Simulation summary

Within DFT-r2SCAN, Sc4RhGa12 (No. 229) is found to have an atomic volume of 16.9 Å3/atom.

Ag2NiCl6 (No. 58) was studied in r2SCAN+U, where its atomic volume equals 22.6 Å3/atom.

Within r2SCAN+rVV10, Cs2NiTe2 (No. 71) is found to have an atomic volume of 36.1 Å3/atom.

Tl2InI3 (No. 71) was studied in r2SCAN+rVV10, where its atomic volume equals 41.6 Å3/atom.

KSrCoH6 (F-43m) was studied in DFT-r2SCAN, where its atomic volume equals 11.9 Å3/atom.

Within DFT-r2SCAN, ScHfSb2 (No. 166) is found to have an atomic volume of 24.8 Å3/atom.

Within r2SCAN+U, BaMgCo2F8 (No. 2) is found to have an atomic volume of 14.1 Å3/atom.

NbRuB (No. 51) was studied in DFT-r2SCAN, where its atomic volume equals 12.2 Å3/atom.

Within DFT-r2SCAN, CoCr2SeS3 (No. 44) is found to have an atomic volume of 18.1 Å3/atom.

Within DFT-r2SCAN, ScZn3 (No. 63) is found to have an atomic volume of 16.2 Å3/atom.

Na2Mg3F8 (No. 12) was studied in DFT-r2SCAN, where its atomic volume equals 12.4 Å3/atom.

Zr2Ti4C3S3 (No. 15) was studied in DFT-r2SCAN, where its atomic volume equals 13.5 Å3/atom.

Within r2SCAN+U, Tl2NiCl3F (No. 71) is found to have an atomic volume of 23.6 Å3/atom.

SrCu2SbAs (No. 129) was studied in DFT-r2SCAN, where its atomic volume equals 20.6 Å3/atom.

SrB12H12 (No. 159) was studied in DFT-r2SCAN, where its atomic volume equals 9.8 Å3/atom.

Within r2SCAN+rVV10, Y3Bi2Te (No. 164) is found to have an atomic volume of 30.4 Å3/atom.

Mg5Bi2 (No. 15) was studied in r2SCAN+rVV10, where its atomic volume equals 25.0 Å3/atom.

In experiments on RhF3 (R-3c), the volume is 11.64 Å³/atom (diffraction). RhF3 (No. 167) was studied in DFT-r2SCAN, where its atomic volume equals 11.7 Å3/atom.

Within r2SCAN+rVV10, BaAg2Cl6 (No. 71) is found to have an atomic volume of 26.0 Å3/atom.

Within r2SCAN+rVV10, BaIrB (No. 129) is found to have an atomic volume of 24.8 Å3/atom.

Within DFT-r2SCAN, LaPtP (I41md) is found to have an atomic volume of 21.2 Å3/atom.

CaNi2Al (No. 59) was studied in DFT-r2SCAN, where its atomic volume equals 17.9 Å3/atom.

In the lab, NbZn2 (P63/mmc) shows a volume of 15.02 Å³/atom (diffraction). Within DFT-r2SCAN, NbZn2 (No. 227) is found to have an atomic volume of 14.7 Å3/atom.

C13H14FNO6 (No. 2) was studied in r2SCAN+rVV10, where its atomic volume equals 9.1 Å3/atom.

Within DFT-r2SCAN, LaCu2Al (No. 166) is found to have an atomic volume of 19.8 Å3/atom.

Cs2RhCl2F4 (No. 139) was studied in DFT-r2SCAN, where its atomic volume equals 23.2 Å3/atom.

V(CO3)2 (No. 14) was studied in r2SCAN+U, where its atomic volume equals 10.9 Å3/atom.

Ba4Cu3O6Se (No. 229) was studied in DFT-r2SCAN, where its atomic volume equals 17.2 Å3/atom.

Measurements on CaNi2Si (P63/mmc) find a volume of 17.16 Å³/atom (diffraction). CaNi2Si (P63/mmc) was studied in DFT-r2SCAN, where its atomic volume equals 16.7 Å3/atom.

RbAg3Br6 (No. 1) was studied in r2SCAN+rVV10, where its atomic volume equals 29.3 Å3/atom.

Fr2RbPuCl6 (No. 225) was studied in r2SCAN+U, where its atomic volume equals 39.3 Å3/atom.

Ra2OAtF (No. 12) was studied in r2SCAN+rVV10, where its atomic volume equals 31.6 Å3/atom.